Computed values

Crystal, Space group, Theory, Result, expt.
Mg2SnN, P63/mmc, r2SCAN, Bader partial charge averaged over Mg sites 1.65 e; Bader partial charge averaged over Sn sites -0.81 e; Bader partial charge averaged over N sites -2.50 e, -
NaCdPSe4, I-4, r2SCAN+rVV10, average Bader volume of Na 10.3 Å3; average Bader volume of Cd 21.9 Å3; average Bader volume of P 15.5 Å3; average Bader volume of Se 38.6 Å3, -
V2Si, Pnma, r2SCAN, bulk elastic modulus 142 GPa, -
scheelite-type NH4TcO4, -, r2SCAN+rVV10, Bader partial charge averaged over N sites -1.15 e; Bader partial charge averaged over H sites 0.50 e; Bader partial charge averaged over Tc sites 2.62 e; Bader partial charge averaged over O sites -0.87 e, -
Rb2NiAuBr6, "I4/mmm, No. 139", r2SCAN+U+rVV10, size of the Ni NMR quadrupolar coupling C_Q 36.5 MHz; Ni NQR frequency ν_NQR (highest line) 18.2 MHz, -
Fr2Rb3H5, C2/m, r2SCAN+rVV10 shifted to the HSE06 gap, photon energy at which the direct absorption coefficient reaches 1 μm⁻¹ 3.47 eV; theoretical excess of the optical onset over the energy gap 0.05 eV; photon energy at which the direct absorption coefficient reaches 10 μm⁻¹ 4.04 eV; direct absorption coefficient at 589 nm 0.00 per μm; limiting efficiency of a 0.5-micrometre-thick solar cell based on the direct absorption spectrum 1.4 %, -
TlBiVCl6, "P-31c, No. 163", HSE06, theoretical smallest direct gap 3.17 eV; theoretical electronic band gap E_g with SOC included 2.12 eV, -
KCrV2O7, "P2/c, No. 13", r2SCAN+U shifted to the HSE06 gap, principal refractive index at 589 nm (axis inclined 47° to c) 2.13; refractive index at 589 nm for light polarized at 36° to a 2.22; refractive index along the b axis at 589 nm 2.34, -
Dy3CuGeSe7, "P63, No. 173", r2SCAN, E(VB) − E(VB−1) 0.00 eV, -
Ni2MnO2(BO3), "Pbam, No. 55", r2SCAN+U, d_NN(B–O) 1.37 angstrom; d_NN(Mn–O) 1.92 angstrom; d_NN(Ni–O) 1.99 angstrom, -
Ta3Mn2, "P4/mmm, No. 123", r2SCAN, tantalum 5d density of states at the Fermi energy per eV per tantalum atom 0.28; manganese 3d density of states at the Fermi energy per eV per manganese atom 0.25, -
ZnInSn, "P-1, No. 2", r2SCAN, volume 23 Å³/atom, -
MgFe6Ge6, "Immm, No. 71", r2SCAN, largest sphere-integrated spin magnetic moment 2.49 Bohr magnetons; relative energy of the lowest-lying non-altermagnetic spin structure (lowest altermagnet taken as zero) -129 meV per magnetic atom, "MgFe6Ge6 (P6/mmm): ordered moment = 1.59 μB (for Fe, powder neutron diffraction)"
Ta4AlGeC2, "P-6m2, No. 187", r2SCAN, theoretical electronic band gap E_g with SOC included 0.00 eV, -
Na2SiH6, "Fm-3m, No. 225", r2SCAN + spin-orbit coupling, SOC-induced valence-band spin splitting 0.00 meV; valence-band spin-splitting coefficient α 0.00 eV Å; magnitude of the conduction-band spin splitting 0.00 meV; conduction-band spin-splitting coefficient α 0.00 eV Å, -
scheelite-type barium tungstate, -, r2SCAN + spin-orbit coupling, SOC-induced valence-band spin splitting 0.00 meV; valence-band spin-splitting coefficient α 0.00 eV Å; magnitude of the conduction-band spin splitting 0.00 meV; conduction-band spin-splitting coefficient α 0.00 eV Å, -
V5Pt, C2/m, r2SCAN, reflectance at 450 nm 56 %; reflectance at 550 nm 58 %; reflectance at 633 nm 64 %; reflectance at 650 nm 65 %, -
GdCo2SiC, "Cmcm, No. 63", r2SCAN, occupation n_5d per Gd atom 2.3; occupation n_4f per Gd atom 7.1; DOS-weighted average of E − E_F over occupied Gd 4f states -4.64 eV; occupation n_3d per Co atom 7.9; DOS-weighted average of E − E_F over occupied Co 3d states -2.33 eV; occupation n_3p per Si atom 2.9, -
Cs2InSn2Br7, "I4/mmm, No. 139", r2SCAN+rVV10, electron effective mass m* 0.27 mₑ, -
BaZnCm2O5, "I4/mcm, No. 140", r2SCAN, electron effective mass m* 1.30 mₑ, -
MoMn3N, "Pm-3m, No. 221", r2SCAN, average Bader volume of Mo 18.2 Å3; average Bader volume of Mn 11.1 Å3; average Bader volume of N 8.9 Å3, -
KGaZrBr6, "P-31c, No. 163", r2SCAN+rVV10, occupation n_4p per Br atom 5.4; centroid of the occupied Br 4p PDOS (E_VBM = 0) -2.32 eV, -
La4AgZn3, "P4/mmm, No. 123", r2SCAN, lanthanum 5d density of states at the Fermi energy per eV per lanthanum atom 1.39; lanthanum 4f density of states at the Fermi energy per eV per lanthanum atom 0.12; silver 4d density of states at the Fermi energy per eV per silver atom 0.067; zinc 3d density of states at the Fermi energy per eV per zinc atom 0.020, -
UHBr2, "P63/mmc, No. 194", r2SCAN+rVV10 shifted to the HSE06 gap, theoretical excess of the optical onset over the energy gap 0.06 eV; photon energy at which the direct absorption coefficient reaches 10 μm⁻¹ 2.84 eV; direct absorption coefficient at 589 nm 0.00 per μm; limiting efficiency of a 0.5-micrometre-thick solar cell based on the direct absorption spectrum 17.1 %, -